Computed values

Compound	Space group	Case	Method	Remark	Result	expt.
zinc-blende GaAs	F-43m	-	PBEsol	-	arithmetic mean of the Voigt and Reuss shear moduli 42.95 GPa; VRH-averaged elastic modulus E 106.8 GPa; c11 109.1 GPa; c12 49.46 GPa; c44 54.82 GPa; VRH Poisson's ratio 0.243	shear modulus 46.6 GPa, Young's modulus 117 GPa, C11 118.8 GPa (single crystal, 300 K), C12 56.6 GPa (zincblende), C44 59.4 GPa (at room temperature, on a single crystal), Poisson's ratio 0.29 (sphalerite)
B4P3N	P-43m	-	PBE	-	average volume per atom 10 Å3/atom	-
fluorite CdF2	Fm-3m	+0.75% biaxial strain in the (001) plane	HSE06	-	calculated E_gap 5.2 eV	unstrained CdF2 (cubic fluorite, Fm-3m): band gap 8.0 eV
yttrium sesquioxide	P-3m1	using the La2O3 cell parameters	PBE	-	calculated direct gap E_g,dir 3.635 eV	unstrained Y2O3 (cubic bixbyite, Ia-3): optical gap 5.71 eV (powder, diffuse reflectance)
tantalum monoarsenide	P-62m	-	MS2	-	DOS within ~0.2 eV of E_F 0.361 states/eV per atom	-
TaMoCS	P3m1	-	r2SCAN	-	calculated E_gap 0.0 eV	-
Ga2BP3	P3m1	-	PBEsol	doubtful	total (electronic + ionic) dielectric constant 12	-
rock-salt hafnium(III) nitride	Fm-3m	under 6 GPa pressure	PET-OMAD-S (machine-learned potential)	-	speed of sound (longitudinal, polycrystalline) 5.787 km/s; S-wave velocity of the polycrystalline material 3.366 km/s; Θ_D (elastic) 498.2 K	HfN (Fm-3m) at ambient pressure: Debye temperature 421 K (calorimetric)
Ti2Ag	I4/mmm	using the Zr2Ag cell parameters	PBEsol	-	resistivity ρ at 300 K 41 micro-ohm cm	-
AlBN2	R3m	(0001) in-plane biaxial strain of +1.6%	PBEsol	-	S-wave velocity of the polycrystalline material 6.218 km/s; Θ_D (elastic) 1012 K	-
HfVCSi	P4/mmm	using the HfZrCSi cell parameters	PBEsol	-	lowest ω_opt(Γ) (< 0 if imaginary) -285.6 cm-1	-
Nb2ZrC	P6_3/mmc	-	PBEsol	-	formation energy per atom -0.3 eV/atom	-
TaSiC2	P-4m2	-	LDA	-	DOS within ~0.2 eV of E_F 0.527 states/eV per atom; avg. Fermi velocity v_F 3.958 10⁵ m/s	-
TaWMo2	F-43m	-	SevenNet-l3i5 (machine-learned potential)	-	arithmetic mean of the Voigt and Reuss shear moduli 47.27 GPa; VRH-averaged elastic modulus E 134.4 GPa; c11 354.3 GPa; c12 251.0 GPa; c44 44.56 GPa; VRH Poisson's ratio 0.421	-
zinc-blende indium monophosphide	-	-	HSE06	-	calculated E_gap 1.5 eV	band gap 1.35 eV (cubic (-43m))
rock-salt NaCl	-	under 6 GPa pressure	LDA	-	average volume per atom 18 Å3/atom	NaCl (Fm-3m) at ambient pressure: volume 21.99 Å³/atom (293 K, diffraction)